With OFR2, we obtain for tetragonal NiTeO (space group P4/nmm) a density of states within about 0.4 eV of the Fermi level of 0.725 states/eV per atom.
Calculations on tetragonal intermetallic AuZn2Ag (space group P4/mmm) with PBEsol+D3(BJ) yield a density of states within about 0.2 eV of the Fermi level of 0.230 states/eV per atom and a mean Fermi velocity of 13.37 10⁵ m/s.
Calculations on La5Ag4Cd (space group P4/mmm) with AM05 yield a density of states within about 0.2 eV of the Fermi level of 1.165 states/eV per atom.
With HSE12s+SOC, we obtain for orthorhombic lanthanum copper oxide La2Cu2O5 (space group Pbam) (biaxially strained by -1.2% in the (001) plane) a density of states within about 0.4 eV of the Fermi level of 0.186 states/eV per atom.
With DFT (r2SCAN), we obtain for orthorhombic LaSO (space group Cmce) a mean electron mass of 0.67 electron masses.
With DFT (LDA), we obtain for cubic intermetallic MnAl (space group Pm-3m) (biaxially strained by +1% in the (110) plane) a net moment of 0.95 μB per atom.
With hybrid DFT (HSE06), we obtain for monoclinic silver zinc niobium oxide AgZnNbO4 (space group C2) (ordered C2 structure) a calculated band gap of 2.66 eV.
Calculations on tetragonal cesium tin bromide CsSn2Br5 (space group I4/mcm) with PBEsol+D3 yield a hole mass (harmonic mean over directions) of 1.948 m_e.
With hybrid DFT (HSE06), we obtain for tetragonal intermetallic CoAu2Ni2 (space group I4mm) (at the lattice parameters of CoPd2Ni2) a net moment of 0.72 μB per atom.
Calculations on tetragonal intermetallic TiAu2 (space group I4/mmm) with DFT (r2SCAN) yield a net moment of 0.19 μB per atom.
Calculations on PbHg2ZnTe4 (space group I-4) with sX-LDA yield a calculated smallest direct gap of 1.468 eV.
With r2SCAN+rVV10+SOC, we obtain for cubic intermetallic Ta7Ni (space group Im-3m) (biaxially strained by +0.75% in the (110) plane) a density of states within about 0.2 eV of the Fermi level of 1.025 states/eV per atom.
With hybrid DFT (HSE06), we obtain for rhombohedral MnTeS2 (space group R-3m) (biaxially strained by -2% in the (0001) plane) a density of states within about 0.2 eV of the Fermi level of 0.438 states/eV per atom, a spin polarisation near the Fermi level of 30.93 % and a largest spin moment on one atom of 3.679 μB.
With DFT (LDA), we obtain for tetragonal Au2MnGeSe4 (space group I-42m) a net moment of 0.60 μB per atom.
Calculations on Mg2Hg3Se5 (space group I-4m2) (on the lattice of Mg2Hg3S5) with WC yield a calculated smallest direct gap of 0.718 eV.
Calculations on In5GaTe8 (space group I-4) with OFR2 yield a density of states within about 0.4 eV of the Fermi level of 0.305 states/eV per atom.
As measured, C9H7N5 (P-1) at ambient pressure has a volume of 10.68 Å³/atom (293 K, diffraction). Calculations on triclinic C9H7N5 (space group P-1) (at 3 GPa) with PET-OMAD-S+D3(BJ) (machine-learned potential) yield a volume of 8.4 Å³ per atom.
With vdW-DF-cx, we obtain for orthorhombic vanadium selenide VSe (space group Cmcm) a largest spin moment on one atom of 2.132 μB.
Calculations on SrNiSeO6 (space group P312) with DFT (PBEsol) yield a volume of 12.3 Å³ per atom.
Experimentally, MnB4 (monoclinic) has a density of 4.45 g/cm³ (theoretical density). Calculations on orthorhombic manganese boride MnB4 (space group Immm) with DFT (PBEsol) yield a lattice constant a of 2.933 Å, a lattice constant b of 4.588 Å, a lattice constant c of 5.347 Å, a density of 4.532 g/cm³ and a mean distance to the nearest neighbour of 1.774 Å.
Calculations on tetragonal strontium magnesium iridium silicide SrMg2Ir4Si4 (space group I-42m) with hybrid DFT (HSE06) (remark: doubtful: it includes the strain energy of another functional's geometry) yield an energy of formation of -0.83 eV per atom.
With DFT (r2SCAN), we obtain for monoclinic Be2HgZnTeSe3 (space group Cm) a calculated band gap of 0.99 eV.
In experiments on unstrained Ba3V2O8 (R-3m), the volume is 15.79 Å³/atom (diffraction). With PET-OMat-S (machine-learned potential), we obtain for gurimite (Ba3V2O8) (biaxially strained by +1% in the (0001) plane) a volume of 16.9 Å³ per atom.
Calculations on tetragonal intermetallic Fe4CoNi15 (space group P4/mmm) (at 12 GPa) with DFT (PBEsol) yield a volume of 10.1 Å³ per atom.
Experiment gives Ga2S3 (Cc) a band gap of 3.2 eV. Calculations on monoclinic Ga2S3 (space group Cc) with hybrid DFT (HSE06) yield a calculated band gap of 2.98 eV.
With EV93, we obtain for rhombohedral cadmium aluminum oxide CdAl2O4 (space group R3m) a mean electronic relative permittivity of 3.532, a long-wavelength refractive index (mean over directions) of 1.879 and a birefringence (extraordinary less ordinary index) of 0.032.
Calculations on monoclinic RuAsSe (space group P21) with DD-RSH-CAM yield a calculated smallest direct gap of 1.709 eV.
Calculations on cubic vanadium tin antimonide V6SnSb (space group Pm-3) with hybrid DFT (HSE06) (remark: without LO-TO splitting) yield a top optical phonon of 277 cm⁻¹.
Calculations on hexagonal magnesium germanide Mg2Ge (space group P-62m) with DFT (PBEsol) yield a volume of 19.8 Å³ per atom.
With DFT (r2SCAN), we obtain for trigonal barium strontium tantalum oxide Ba3SrTa2O9 (space group P-3m1) a calculated smallest direct gap of 4.021 eV.
With SOGGA, we obtain for hexagonal intermetallic Ni2Cu2InBi (space group P-6m2) an energy of formation of 0.07 eV per atom.
Calculations on monoclinic C26H10F4S4 (space group P21/c) (at 0.5 GPa) with HSE06+D3(BJ) yield a calculated band gap of 2.66 eV.